First-principles data

tetragonal ErPaMoO6 (P4_2nm, tetragonal) / HSE06 (remark: 4f levels left out) / calculated minimum direct band gap: 1.84 eV
CsAg2Br2F (P21/m) / HSE06 / calculated minimum direct band gap: 2.83 eV / calculated electronic band gap E_g with SOC included: 2.71 eV
triclinic C6H14Cl3N2NaO8 (P-1, triclinic) / HSE06 / calculated minimum direct band gap: 4.47 eV / calculated electronic band gap E_g with SOC included: 4.43 eV
tetragonal YOF (P4/nmm) / r²SCAN / calculated minimum direct band gap: 5.71 eV [expt.: YOF (R-3m): band gap 7.2 eV (powder)]
RuC4O4I2 (C2/c) / r²SCAN+rVV10 / calculated minimum direct band gap: 2.60 eV / calculated electronic band gap E_g with SOC included: 2.42 eV
orthorhombic Ca3(BO3)2 (tricalcium borate) (Pnnm, orthorhombic) / HSE06 / calculated minimum direct band gap: 6.20 eV / calculated electronic band gap E_g with SOC included: 6.20 eV
orthorhombic Ra2NpN3 (Cmme, orthorhombic) / HSE06 / calculated minimum direct band gap: 1.07 eV
monoclinic Tl2CaBr8 (C2/m, monoclinic) / r²SCAN+rVV10 / calculated minimum direct band gap: 1.59 eV / calculated electronic band gap E_g with SOC included: 1.49 eV
rhombohedral MgNiMn3O8 (R-3m, rhombohedral) / HSE06 / calculated minimum direct band gap: 3.39 eV
monoclinic KHg2RhF8 (P2/m, monoclinic) / HSE06 / calculated minimum direct band gap: 2.60 eV / calculated electronic band gap E_g with SOC included: 2.53 eV / calculated smallest same-k valence-to-conduction gap with SOC: 2.55 eV
NdYI6 (C2) / HSE06 (remark: 4f levels left out) / calculated minimum direct band gap: 3.45 eV / calculated electronic band gap E_g with SOC included: 3.11 eV / calculated smallest same-k valence-to-conduction gap with SOC: 3.32 eV
monoclinic K2Cu2HgCl6 (C2/m, monoclinic) / HSE06 / calculated minimum direct band gap: 1.73 eV / calculated electronic band gap E_g with SOC included: 1.72 eV / calculated smallest same-k valence-to-conduction gap with SOC: 1.72 eV
orthorhombic KTlSe3 (Cmc2_1, orthorhombic) / HSE06 / calculated minimum direct band gap: 1.03 eV / calculated electronic band gap E_g with SOC included: 0.82 eV / calculated smallest same-k valence-to-conduction gap with SOC: 0.84 eV
monoclinic Sr2BiCmO6 (P2_1/c, monoclinic) / HSE06 / calculated minimum direct band gap: 2.75 eV
FrAgS (Cmcm) / HSE06 / calculated minimum direct band gap: 2.97 eV / calculated electronic band gap E_g with SOC included: 2.72 eV / calculated smallest same-k valence-to-conduction gap with SOC: 2.94 eV
Cs3KCo2Br8 (P-3m1) / HSE06 / calculated minimum direct band gap: 4.22 eV
monoclinic CaTeO3·H2O (P2_1/c, monoclinic) / r²SCAN+rVV10 / calculated minimum direct band gap: 4.11 eV / calculated electronic band gap E_g with SOC included: 4.09 eV
Sr2InUS6 (R3) / HSE06 / calculated minimum direct band gap: 2.40 eV
triclinic AgPb(BF4)F2 (P1, triclinic) / HSE06 / calculated minimum direct band gap: 5.30 eV / calculated electronic band gap E_g with SOC included: 4.65 eV / calculated smallest same-k valence-to-conduction gap with SOC: 4.78 eV
SnB2O3F2 (P31m) / GW (G₀W₀@r²SCAN) / calculated minimum direct band gap: 7.49 eV / quasiparticle weight at the valence band maximum: 0.82 / quasiparticle renormalization factor Z at the CBM: 0.85 / calculated electronic band gap E_g with SOC included: 7.22 eV / calculated smallest same-k valence-to-conduction gap with SOC: 7.43 eV [expt.: band gap 5.1 eV (powder, UV-vis reflectance)]
Pb2YSbO6 (C2/c) / HSE06 / calculated minimum direct band gap: 3.95 eV / calculated electronic band gap E_g with SOC included: 3.69 eV / calculated smallest same-k valence-to-conduction gap with SOC: 3.69 eV
rhombohedral CaSn(H2PO2)6 (R-3, rhombohedral) / HSE06 / calculated minimum direct band gap: 6.26 eV / calculated electronic band gap E_g with SOC included: 6.12 eV / calculated smallest same-k valence-to-conduction gap with SOC: 6.27 eV
rhombohedral MgTiSn(PO4)3 (R3c, rhombohedral) / HSE06 / calculated minimum direct band gap: 2.48 eV / calculated electronic band gap E_g with SOC included: 2.48 eV
orthorhombic YScO3 (yttrium orthoscandate) (Imma, orthorhombic) / HSE06 / calculated minimum direct band gap: 5.22 eV / calculated electronic band gap E_g with SOC included: 5.22 eV [expt.: YScO3 (amorphous): band gap 6.0 eV (film)]